Rb$_3$KTl$_4$Cl$_8$ [R$\bar{3}$m, #166] by r2SCAN+rVV10 → Rb RMS displacement per axis at 298 K 0.175 Å, K RMS displacement per axis at 298 K 0.176 Å, Tl RMS displacement per axis at 298 K 0.182 Å, Cl RMS displacement per axis at 298 K 0.187 Å
Cu$_2$ScInO$_4$ [P$\bar{3}$m1, #164], temp. 300 K by DFT (r2SCAN) → frequency below which phonons contribute 50% of κ$_L$ in 100 nm grains 93 cm^-1, frequency below which phonons contribute 90% of κ$_L$ in 100 nm grains 249 cm^-1
Ba$_4$Au$_2$O [P2$_1$/m, #11] by DFT (r2SCAN) (remark: has imaginary modes) → minimum phonon frequency (negative if imaginary) -20 cm^-1, highest phonon frequency ω$_{max}$ 295 cm^-1
BaSrTa$_2$O$_7$ [Immm, #71], temp. 600 K by DFT (r2SCAN) → median mean free path Λ of thermal energy carriers 5.1 nm, median group velocity of heat-carrying phonons 2.6 km s⁻¹, median relaxation time τ of the heat carriers 1.9 ps
Rb$_2$BiMoO$_4$(PO$_4$) [Ibca, #73] by DFT (r2SCAN) → average on-site IFC (Rb) 35 N/m, average on-site IFC (Bi) 168 N/m, average on-site IFC (Mo) 966 N/m, average on-site IFC (P) 970 N/m, average on-site IFC (O) 271 N/m
RbSn$_2$Cl$_5$ [I4/mcm, #140] by r2SCAN+rVV10 → percent change in lattice parameter a per 1% change in volume 0.24, Δc/c (%) per 1% ΔV/V 0.53
K$_2$EuF$_6$ [Immm, #71] by DFT (r2SCAN) → square root of the a-axis mean-square displacement of F at 298 K 0.123 Å, rms displacement u$_{rms}$ of F along [010] at T = 298 K 0.122 Å, r.m.s. amplitude of thermal vibration of F along the c-axis at T = 298 K 0.128 Å
Zn$_2$Al$_3$CrO$_8$ [R$\bar{3}$m, #166], temp. 300 K by r2SCAN+U → a-axis lattice thermal conductivity 30 W m-1 K-1, κ$_L$,b 30 W m-1 K-1, κ$_{lat}$ (c axis) 35 W m-1 K-1
praseodymium oxytelluride [I4/mmm, #139], temp. 600 K by DFT (r2SCAN) → lattice contribution to the thermal conductivity 3.4 W m-1 K-1, κ$_L$ (isotopically pure) 3.4 W m-1 K-1, lattice thermal conductivity κ$_L$ for 100 nm grains 2.9 W m-1 K-1, lattice thermal diffusivity 1.9 mm²/s, ρc_v 1.82 MJ/(m³ K), mode-heat-capacity-weighted average anharmonic linewidth as a percentage of frequency 3.0
Li2O2 [Pnma], holes by HSE06 + spin-orbit coupling → Seebeck coefficient α for a doping density of 1e+18/cm³ at 600 K 755 μV/K, Seebeck coefficient α for a doping density of 1e+19/cm³ at 600 K 557 μV/K, Seebeck coefficient α for a doping density of 1e+20/cm³ at 600 K 360 μV/K, Seebeck coefficient α for a doping density of 1e+21/cm³ at 600 K 176 μV/K
Dy2O2(SO4) [C2/c], electrons by r2SCAN + spin-orbit coupling → Seebeck coefficient α for a doping density of 1e+18/cm³ at 900 K -666 μV/K, Seebeck coefficient α for a doping density of 1e+19/cm³ at 900 K -468 μV/K, Seebeck coefficient α for a doping density of 1e+20/cm³ at 900 K -274 μV/K, Seebeck coefficient α for a doping density of 1e+21/cm³ at 900 K -99 μV/K
zinc aluminum telluride [P$\bar{4}$2m, #111] by hybrid DFT (HSE06) → ε$_∞$ 7.24, refractive index (RI) 2.69, Δn 0.006, optical reflectivity at photon energies below E$_g$ 0.210, electronic dipole polarizability 34.1 Å³ per formula unit
CuNbN$_2$ [R$\bar{3}$m, #166] by HSE06 + spin-orbit coupling → undoped conductivity σ along lattice vector a divided by scattering time τ at 600 K 0.00013 ×10¹⁸ per Ω m s, undoped conductivity σ along lattice vector a divided by scattering time τ at 900 K 0.010 ×10¹⁸ per Ω m s, relaxation-time-normalized electrical conductivity of the undoped crystal parallel to the c axis at 600 K 7.7e-05 ×10¹⁸ per Ω m s, relaxation-time-normalized electrical conductivity of the undoped crystal parallel to the c axis at 900 K 0.0069 ×10¹⁸ per Ω m s
La4N2S3 [C2/c] by DFT (r2SCAN) → square root of the a-axis mean-square displacement of S at 298 K 0.092 Å, rms displacement u$_{rms}$ of S along [010] at T = 298 K 0.092 Å, r.m.s. amplitude of thermal vibration of S along the c-axis at T = 298 K 0.122 Å
titanium nitride fluoride [Pmmn, #59], temp. 300 K by r2SCAN+rVV10 → κ$_L$ along a in a single 100 nm grain 13 W m-1 K-1, lattice contribution to the thermal conductivity along b within one grain of size 100 nm 8.5 W m-1 K-1, single-grain lattice thermal conductivity κ$_l$ (c axis, 100 nm grain) 1.5 W m-1 K-1
MgCd4S5 [R3m] by r2SCAN and r2SCAN+rVV10 (remark: signs depend on the cell's orientation) → electronic contribution to the Pockels coefficient r$_{33}$ 1.88 pm/V, electronic contribution to the Pockels coefficient r$_{22}$ -1.45 pm/V, electronic contribution to the Pockels coefficient r$_{13}$ -0.95 pm/V, electronic contribution to the Pockels coefficient r$_{51}$ -0.96 pm/V
Zr$_3$SnO$_8$ [P$\bar{4}$3m, #215] by DFT (r2SCAN) → maximum thickness-shear electromechanical coupling coefficient k² 29.6 %, maximum effective transverse piezoelectric stress constant of a clamped thin film 3.63 C/m2, highest piezoelectric harvester figure of merit 38.1 GPa
Ba$_3$GeSe$_4$ [Pmn2$_1$, #31] by r2SCAN+rVV10 (remark: has imaginary modes; without LO-TO splitting) → maximum zone-center phonon frequency (no LO-TO splitting) 204 cm^-1
CoTi$_3$Sn$_2$(PO$_4$)$_6$ [P1, #1] by r2SCAN+U and HSE06 (remark: signs depend on the cell's orientation) → piezoelectric coefficient d$_{21}$ 0.6 pC/N, piezoelectric coefficient d$_{22}$ -0.5 pC/N, piezoelectric coefficient d$_{23}$ 0.0 pC/N, piezoelectric coefficient d$_{24}$ -5.4 pC/N, piezoelectric coefficient d$_{25}$ -0.3 pC/N, piezoelectric coefficient d$_{26}$ -0.3 pC/N
YPO4 [P21/c] by DFT (r2SCAN) → closest P–O contact distance 1.53 Å, closest Y–O contact distance 2.33 Å
CsRbCa$_2$Bi$_2$ [P4mm, #99], temp. 300 K by r2SCAN+rVV10 → median group speed of heat-carrying modes in the direction of best heat conduction 1.2 km s⁻¹, median τ$_{ph}$ (heat carriers, highest-κ direction) 12 ps
SrCrF$_4$ [I4/mcm, #140] by r2SCAN+U → V/N 14.7 Å^3/atom [lab value: volume 14.64 Å³/atom (diffraction)]
AlTi2VO6 [P1] by r2SCAN+U → c$_v$ at 298 K 0.678 J/(g K)
Ba$_3$Y(BO$_3$)$_3$ [R$\bar{3}$, #148], temp. 600 K by DFT (r2SCAN) → lattice contribution to the thermal conductivity 1.0 W m-1 K-1, κ$_L$ (isotopically pure) 1.1 W m-1 K-1, lattice thermal conductivity κ$_L$ for 100 nm grains 0.97 W m-1 K-1, lattice thermal diffusivity 0.42 mm²/s, ρc_v 2.51 MJ/(m³ K), mode-heat-capacity-weighted average anharmonic linewidth as a percentage of frequency 7.0